alpha-cristobalite SiO2 (P41212) was studied in DFT-PBE, where its cell volume per atom equals 15 Å³ per atom. In experiments on it, the volume is 14.11 Å³/atom (10 K, diffraction).
Within PET-MAD-S 1.6 (machine-learned potential), δ′-Ti2N (No. 141) (-0.75% biaxial strain in the (001) plane) is found to have a cell volume per atom of 12 Å³ per atom. Measurements on unstrained Ti2N (I41/amd) find a volume of 12.58 Å³/atom (diffraction).
Within DFT (r2SCAN), SnSiGe2 (Cm) (-1% biaxial strain in the (001) plane) is found to have a cell volume per atom of 24 Å³ per atom.
Within MACE-MPA-0 (machine-learned potential), Cu2ZnSnSe4 (I-42m) (at 4 GPa) is found to have a cell volume per atom of 22 Å³ per atom. Measurements on Cu2ZnSnSe4 (I-42m) at ambient pressure find a volume of 22.93 Å³/atom (diffraction).
Within EAM (force field), NiPtFe2 (No. 65) is found to have a cell volume per atom of 12 Å³ per atom.
Within PBE+D3(BJ), As2S3 (P-1) is found to have a cell volume per atom of 24 Å³ per atom. In experiments on it, the volume is 24.42 Å³/atom (diffraction).
Within PET-OMat-S (machine-learned potential), ZnZr2Hf (No. 225) is found to have a cell volume per atom of 20 Å³ per atom.
rock-salt VC (No. 225) was studied in DFT (LDA), where its cell volume per atom equals 9 Å³ per atom. As measured, it has a volume of 9.14 Å³/atom (diffraction).
Within DFT-PBE, OsTaLi2O6 (No. 146) (-2.4% biaxial strain in the (0001) plane) is found to have a cell volume per atom of 10 Å³ per atom.
Pt4ZrY (No. 216) (at 15 GPa) was studied in SevenNet-l3i5 (machine-learned potential), where its cell volume per atom equals 17 Å³ per atom.
TiCuCd2 (No. 123) (at 16 GPa) was studied in DFT-PBEsol, where its cell volume per atom equals 15 Å³ per atom.
rutile GeO2 (No. 136) (+2% biaxial strain in the (001) plane) was studied in PET-OMat-S (machine-learned potential), where its cell volume per atom equals 10 Å³ per atom. Experimentally, unstrained GeO2 (P42/mnm) has a volume of 9.26 Å³/atom (diffraction).
cubic HfO2 (Fm-3m) was studied in SevenNet-l3i5 (machine-learned potential), where its cell volume per atom equals 11 Å³ per atom. Experimentally, it has a volume of 11.15 Å³/atom (diffraction).
Within PET-MAD-S 1.6+D3(BJ) (machine-learned potential), Cs2PtF6 (P-3m1) is found to have a cell volume per atom of 18 Å³ per atom.
ordered Ge0.5Si0.5C (No. 160) (at 1.5 GPa) was studied in PBE+D3(BJ), where its cell volume per atom equals 12 Å³ per atom.
PbSnS2 (Fd-3m) was studied in DFT-PBEsol, where its cell volume per atom equals 25 Å³ per atom.